Task: estimate the LDA result for TiMo3S2Se4Te2 in P3m1.
Answer: density of states within about 0.4 eV of the Fermi level 0.335 states/eV per atom and largest spin moment on one atom 0.000 μB

Q: What does r2SCAN give for NbMo2VO8 in P2/m, #10 ((100)-plane biaxial strain: +1%, cell clamped out of plane)?
A: The density of states within about 0.4 eV of the Fermi level is 0.596 states/eV per atom, the energy relative to the unstrained cell is 3.236 meV/atom and the mean in-plane stress, positive in tension is 5.187 GPa.

Task: estimate the HISS result for YSi3 in I4/mmm.
Answer: density of states within about 0.4 eV of the Fermi level 0.283 states/eV per atom

Task: estimate the HSE06 result for NbW5Ta6 in Immm, #71 ((001) plane strained biaxially by -0.5%).
Answer: density of states within about 0.4 eV of the Fermi level 0.726 states/eV per atom, energy relative to the unstrained cell 0.857 meV/atom and mean in-plane stress, positive in tension -1.759 GPa

Q: What does HSE06 give for TaZrSrBaO6 in P4/nmm, #129?
A: The density of states within about 0.4 eV of the Fermi level is 0.174 states/eV per atom.

Task: estimate the optB88-vdW result for TiSn2NbSe8 in P3m1.
Answer: density of states within about 0.4 eV of the Fermi level 0.369 states/eV per atom

Q: What does vdW-DF give for Ga2AlZn3Hf in C2/m, #12 (33% unlike-species pairs, C2/m ordering)?
A: The density of states within about 0.4 eV of the Fermi level is 0.274 states/eV per atom.

Q: What does HSE06 give for Ta2Ti in P63/mmc, #194?
A: The density of states within about 0.4 eV of the Fermi level is 1.441 states/eV per atom.

Q: What does r2SCAN+rVV10 give for Pt6Ga8Si in R-3?
A: The density of states within about 0.4 eV of the Fermi level is 0.202 states/eV per atom.

In the lab, unstrained V5S8 (C2/m) shows an ordered moment of 1.5 μB (for V, neutron diffraction).
Q: What does PBEsol give for pentavanadium octasulfide in C2/m, #12 ((100)-plane biaxial strain: +1.5%, cell clamped out of plane)?
A: The density of states within about 0.4 eV of the Fermi level is 0.712 states/eV per atom, the spin polarisation near the Fermi level is 17.85 %, the largest spin moment on one atom is 1.434 μB, the energy relative to the unstrained cell is 4.274 meV/atom and the mean in-plane stress, positive in tension is 3.127 GPa.

Q: What does mBEEF give for HgEu in Pm-3m, #221 (starting model isostructural with CsCl)?
A: The density of states within about 0.4 eV of the Fermi level is 2.113 states/eV per atom, the spin polarisation near the Fermi level is 70.16 % and the largest spin moment on one atom is 6.746 μB.

Task: estimate the HISS+SOC result for CuSc6TeSe in P-6, #174.
Answer: density of states within about 0.4 eV of the Fermi level 0.635 states/eV per atom